KTl6In7S14 (space group No. 148) (temperature: 300) was studied in Boltzmann equation in r2SCAN, where its mean lattice thermal conductivity at 300 K by the Boltzmann equation in r2SCAN equals 0.85 W/(m K), its lattice thermal conductivity in its worst direction at 300 K by the Boltzmann equation in r2SCAN equals 0.61 W/(m K), its ratio of the best direction's lattice thermal conductivity to the worst's at 300 K by the Boltzmann equation in r2SCAN equals 1.60 and its mean width of the phonons, as a share of their frequency, at 300 K by the Boltzmann equation in r2SCAN equals 7.13 %.
Within r2SCAN meta-GGA, Mn3Fe3Ge2 (space group P-6m2) is found to have a formation energy of 0.0 eV per atom.
Within r2SCAN+rVV10, LiMgAgSi (space group No. 216) is found to have a formation energy of -0.1 eV per atom.
Within r2SCAN+rVV10, Na2MgSn (space group No. 194) is found to have a volume of 27 Å³ per atom. Experiment gives it a volume of 27.85 Å³/atom (293 K, diffraction).
Cu2Al2Te3Se (space group No. 5) was studied in r2SCAN meta-GGA, where its electronic permittivity by r2SCAN equals 8.25.
Within r2SCANh, LiTaSF4 (space group No. 129) is found to have a static dielectric constant of 5.
Within r2SCAN meta-GGA, HgW6O18 (space group No. 168) is found to have a bulk modulus of 135 GPa.
Within r2SCAN meta-GGA, AlTa3O6 (space group No. 182) is found to have a bulk modulus of 192 GPa.